ordered In0.5Al0.5Sb (R3m)
functional: PET-MAD-S 1.6+D3(BJ) (machine-learned potential)
ΔH_f: -0.20 eV atom⁻¹

AgCuAl (Imm2), (100) face, 7.6 Å slab
functional: PET-MAD-S 1.6 (machine-learned potential)
remark: doubtful
specific surface energy: 1.50 J/m^2

rhombohedral GeSe (R3m), freestanding sheet, N = 2 layers
functional: HSE06@PBE
theoretical band-gap energy: 1.55 eV
measured: GeSe (Pnma): band gap 1.26 eV (nanostructure, 4 layers, diffuse reflectance)

ordered ZnSe0.2Te0.8 (R3m), Au_Zn center (site 1 of 5), on 1 of 20 sublattice sites
functional: DFT (PBEsol)
energy of substitution: 1.24 eV

NbAlMo (P3m1), (11-20) surface, 6.8 Å film
functional: revPBE
workfunction: 4.04 eV

Ba4AlFeNb2O12 (Amm2)
functional: DFT (PBE)
electron band mass: 0.65 mₑ

ordered Hf0.5Ti0.5O2 (P21), (100) face, 9.7 Å slab
functional: DFT (PBEsol)
mean nearest-neighbor separation: 1.946 Å
extent of the slab's atomic coordinates along the surface normal: 9.078 Å
minimum atomic pair distance r_min: 1.780 Å

MnS, (001) film, about 12 Å thick, with Cd for the outermost Mn
functional: RPBE
workfunction: 2.80 eV

WSiC2 (R3m)
functional: DFT (PBEsol)
a-axis length: 3.089 Å
c-axis length: 16.74 Å
density: 8.494 g cm⁻³
mean nearest-neighbor separation: 1.928 Å
minimum atomic pair distance r_min: 1.869 Å

In2PBr (Pmn21), freestanding sheet, N = 2 layers
functional: PBE+D3(BJ)
remark: doubtful: the k-points may have missed a band edge, or a crossing of bands
valence band maximum below the vacuum level: 5.66 eV

Ba2SnO4 (I4/mmm)
functional: HSE06@PBE
theoretical smallest valence-to-conduction band gap at the same k-point: 4.277 eV

MoNbS4 (P-6m2), neutral S vacancy (next to 3 Nb), 24-atom cell
functional: optB88-vdW
electronic density of states near the Fermi level (within about 0.4 eV): 0.280 states/eV per atom